[PW91+SOC] B2 RuHf, (110) slab, 11.3 Å film: DOS near E_F (about ±0.2 eV) = 0.593 states/eV per atom
[GGA-PBEsol] MnFe2Ni9 (space group P4/mmm), Li substituting for Ni (site 4 of 4), 5.56% Li: a = 3.508 angstrom, unit cell dimension c = 10.43 angstrom, average of the 12 shortest interatomic distances from the doping site = 2.469 angstrom, relative change in volume per atom = 0.139 %
[GGA-PBE] AlPdLi2 (space group F-43m): a = 6.103 angstrom, ρ_calc = 4.303 g/cc, mean nearest-neighbor separation = 2.643 angstrom, shortest interatomic distance = 2.643 angstrom; vs measured: a = 6.033 Å (diffraction)
[GGA-PBEsol] Ca2Si3C (space group R32) (remark: doubtful: it includes the strain energy of another functional's geometry): enthalpy of formation = -0.15 eV per atom
[GGA-PBEsol] alpha-Si3N4, neutral nitrogen vacancy (site 2 of 4), 28-atom cell: average displacement of first-nearest-neighbor atoms away from the defect site = -0.080 angstrom, largest displacement of a host atom = 0.086 angstrom
[GGA-PBEsol] TiScH4 (space group R-3m), niobium incorporated on the titanium sublattice, 1 in 4: DOS near E_F (about ±0.4 eV) = 0.333 states/eV per atom
[GGA-PBE] Zn2LiAu (space group Fm-3m): DOS near E_F (about ±0.4 eV) = 0.270 states/eV per atom
[PET-OMAD-S (machine-learned potential)] Nb2Ta2TiN5 (space group I4/mmm), neutral tantalum vacancy, 50-atom cell, from the pure elements: defect formation enthalpy ΔH_f = -0.29 eV
[GGA-PBEsol] SnGa4O8 (space group C2/m), chlorine incorporated on the oxygen sublattice (next to 1 Ga and 2 Sn), 12.5% Cl: computed width of the largest electronic gap close to E_F = 0.527 eV, computed electronic gap between occupied and empty levels = 0.000 eV
[LDA] AlNiY (space group P-62m): mean atomic volume = 17.0 Å³/atom
[PET-OMat-S+D3(BJ) (machine-learned potential)] ordered Cd0.5Zn0.5Se0.5Te0.5 (space group R3m), neutral antisite cadmium on the zinc sublattice, 28-atom cell, from the pure elements: defect formation enthalpy ΔH_f = 0.18 eV
[PBEsol+D3] ordered Mg0.5Zn0.5Se (space group R3m), (11-20) slab, 6.1 Å film: electron affinity χ = 3.26 eV
[GGA-PBEsol] Al2CuRh (space group P4/mmm), (110) slab, 6.3 Å film: work function = 4.74 eV
[PBEsol+D3(BJ)] Sb2GaP2As (space group Cm), nanosheet, 2 layers: computed electronic band gap = 0.00 eV
[HSE03] Tl2O (space group R-3m), nanosheet, 4 layers: E_vac − E_VBM = 4.97 eV
[PBE+D3] zinc blende AlP, (110) slab, 11.7 Å film (remark: doubtful: it includes the strain energy of another functional's geometry): γ_surf = 1.10 J m⁻²